DFT results

AtCl₃ (Cmc2₁), +1.8% shear strain between [100] and [001]
functional: M05
theoretical minimum direct energy gap: 3.298 eV

chalcopyrite CdSiP₂, at 1 GPa
functional: HSE
theoretical minimum direct energy gap: 2.005 eV
lab value: CdSiP2 (chalcopyrite, I-42d) at ambient pressure: smallest direct gap = 2.75 eV (300 K, electroreflectance)

KLaHgBr₆ (P312), at 1 GPa
functional: HSEsol
theoretical minimum direct energy gap: 3.401 eV

AgYS₂ (I4₁/amd)
functional: DSH
theoretical minimum direct energy gap: 3.787 eV

HfSiO4 (I41/amd), at 10 GPa
functional: PBE0
theoretical minimum direct energy gap: 8.809 eV

Be₂SnGeAs₄ (I-4), -1% biaxial strain in the (001) plane
functional: r²SCAN
theoretical minimum direct energy gap: 1.230 eV

RbIO₃ (Pmn2₁), on the lattice of CsIO3
functional: evGW0@r²SCAN
theoretical minimum direct energy gap: 4.926 eV
optical transition energy (median): 9.623 eV
lab value: unstrained RbIO3 (R3m): band gap = 4.0 eV (powder)

As₂O₃ (Fdd2)
functional: HSE
theoretical minimum direct energy gap: 5.129 eV
lab value: As2O3 (monoclinic, P21/c): band gap = 4.0 eV

CsMg₄P₃ (P4/mmm)
functional: r²SCAN
theoretical minimum direct energy gap: 1.864 eV

BeLiVO₄ (I-4), +0.75% biaxial strain in the (100) plane
functional: HSE
theoretical minimum direct energy gap: 5.338 eV

Zn₂AlBiO₆ (R3)
functional: rSCAN
theoretical minimum direct energy gap: 1.488 eV

Mg₃ZnSi₂O₈ (R-3m), on the lattice of Mg3ZnGe2O8
functional: DD-RSH-CAM+SOC
theoretical minimum direct energy gap: 7.372 eV

SOBr₂ (P2₁/m)
functional: r²SCAN+D3(BJ)
theoretical minimum direct energy gap: 2.768 eV

InGa₃N₃As (Cm)
functional: HISS
remark: doubtful
theoretical minimum direct energy gap: 0.326 eV

ferroelectric orthorhombic HfO₂, -2% biaxial strain in the (001) plane
functional: DFT-LDA
theoretical minimum direct energy gap: 4.441 eV
lab value: unstrained HfO2 (phase not stated): smallest direct gap = 5.9 eV

MgCdZnS3 (P1)
functional: r²SCAN
theoretical minimum direct energy gap: 2.627 eV